Computed values

Q: What does optB86b-vdW give for Hf3Ti4N7 (space group C2/m)?
A: The electronic DOS in a window of about ±0.4 eV centered on the Fermi energy is 0.403 states/eV per atom.

Q: What does PBEsol give for tausonite (SrTiO3) (ε_[111] = +3%, uniaxial)?
A: The electron band mass is 0.55 m0.
In experiments on SrTiO3 (Pm-3m), the electron mass is 1.8 mₑ (roughly, a density-of-states mass, at light doping, below 9 K, from the electronic specific heat, on Nb-doped single crystals).

Q: What does MACE-MPA-0 (machine-learned potential) give for a sheet of WSSe (+3% in-plane biaxial strain) (remark: without LO-TO splitting)?
A: The highest Γ-point phonon frequency is 382 cm⁻¹.

Task: estimate the PBE result for η-carbide W6Fe6C.
Answer: average volume per atom 12.5 Å^3/atom
Experiment gives it a volume of 12.56 Å³/atom (diffraction).

Q: What does LDA give for trigonal ordered Ga0.5Al0.5As0.5Sb0.5 (space group P3m1, #156)?
A: The elastic stiffness constant C33 is 135.4 GPa and the elastic stiffness constant C44 is 27.93 GPa.

Q: What does PBEsol give for tetragonal Cd2MgTe3 (space group I-4m2, #119)?
A: The elastic stiffness constant C13 is 34.21 GPa, the elastic stiffness constant C33 is 49.30 GPa, the elastic stiffness constant C44 is 18.27 GPa, the Voigt-Reuss-Hill Poisson ratio ν_VRH is 0.351, the polycrystalline longitudinal elastic wave velocity v_l is 3.332 km/s and the v_t (polycrystal) is 1.597 km/s.

Task: estimate the MS2 result for a sheet of GaTe.
Answer: calculated minimum direct band gap 2.299 eV

Q: What does MACE-MPA-0 (machine-learned potential) give for HfZrO4 (space group R-3m) (at 4.5 GPa)?
A: The average volume per atom is 11.0 Å^3/atom.

Q: What does r2SCAN+rVV10 give for cubic YCd3 (space group Fm-3m, #225) (under 2 GPa pressure)?
A: The electronic DOS in a window of about ±0.2 eV centered on the Fermi energy is 0.289 states/eV per atom and the average Fermi velocity is 9.216 10⁵ m/s.

Task: estimate the PET-OMat-S+D3(BJ) (machine-learned potential) result for trigonal ordered W0.5Mo0.5STe (space group P3m1, #156) (under biaxial strain of +3% in the (0001) plane).
Answer: strain-induced change in total energy 24.84 meV atom⁻¹ and average in-plane stress (σ_xx + σ_yy)/2 (tensile > 0) 6.196 GPa

Q: What does PBEsol give for rhombohedral CuNiTe2 (space group R-3m, #166)?
A: The mass density is 8.355 g/cc, the average nearest-neighbour interatomic distance is 2.628 Å, the a-axis lattice constant is 3.744 Å, the cell parameter along the c axis is 18.54 Å and the Cu-site bond length averaged over the 6 nearest neighbours is 2.719 Å.

Task: estimate the LDA result for orthorhombic ordered Ge0.4Si0.6 (space group Imm2, #44) (ε_[001] = +0.5%, uniaxial).
Answer: calculated bandgap energy 0.41 eV